Calculated properties

[PBE] LaOs3Si2 (P6/mmm), +2% uniaxial strain along [11-20] (remark: doubtful): average DOS within approximately ±0.2 eV of the Fermi level = 0.872 states/eV per atom
[r2SCAN] ZrTiSi2 (Pmmm), at 2 GPa (remark: doubtful: the k-mesh, or the interpolation on it, may be too coarse): average DOS within approximately ±0.2 eV of the Fermi level = 0.446 states/eV per atom, mean Fermi velocity ⟨vF⟩ = 5.247 10⁵ m/s
[PBEsol] TbIn2Ga (Fm-3m), on the lattice of TbAg2Ga: average DOS within approximately ±0.2 eV of the Fermi level = 1.796 states/eV per atom, mean Fermi velocity ⟨vF⟩ = 2.288 10⁵ m/s, spin polarization ratio near the Fermi energy = -71.55 %, largest atomic spin magnetic moment = 5.602 μB
[LDA] CaCd2AsBi (P3m1), on the lattice of CaMg2AsBi: average DOS within approximately ±0.2 eV of the Fermi level = 0.043 states/eV per atom
[LDA] GeSc2Se2Te2 (R3m), at 3 GPa: average DOS within approximately ±0.2 eV of the Fermi level = 0.841 states/eV per atom
[PBEsol] NbZrS2Te2, 2D sheet, -2.4% biaxial strain in its plane: average DOS within approximately ±0.2 eV of the Fermi level = 0.480 states/eV per atom, strain energy per atom = 11.30 meV per atom, average in-plane stress (tensile positive) = -2.118 N/m
[LDA] CaNaO2 (P4/mmm): average DOS within approximately ±0.2 eV of the Fermi level = 1.587 states/eV per atom, mean Fermi velocity ⟨vF⟩ = 1.024 10⁵ m/s
[optB88-vdW] TaHfC2 (R-3m): average DOS within approximately ±0.2 eV of the Fermi level = 0.287 states/eV per atom, mean Fermi velocity ⟨vF⟩ = 7.260 10⁵ m/s
[PBE+D3(BJ)] MgCu3S2Se2 (P3m1): average DOS within approximately ±0.2 eV of the Fermi level = 0.604 states/eV per atom
[r2SCAN] MoAg (Cmmm), +1% biaxial strain in the (100) plane: average DOS within approximately ±0.2 eV of the Fermi level = 0.683 states/eV per atom, mean Fermi velocity ⟨vF⟩ = 5.704 10⁵ m/s, strain energy per atom = 0.327 meV per atom, mean in-plane stress σ∥ (positive = tensile) = 0.455 GPa
[PBEsol] C15 ScAl2 (Fd-3m): average DOS within approximately ±0.2 eV of the Fermi level = 0.606 states/eV per atom, melting point = 1634 K; vs measured: melting point = 1693 K
[LDA] Cu2Cl3 (R-3c): average DOS within approximately ±0.2 eV of the Fermi level = 0.925 states/eV per atom, spin polarization ratio near the Fermi energy = -28.75 %, largest atomic spin magnetic moment = 0.233 μB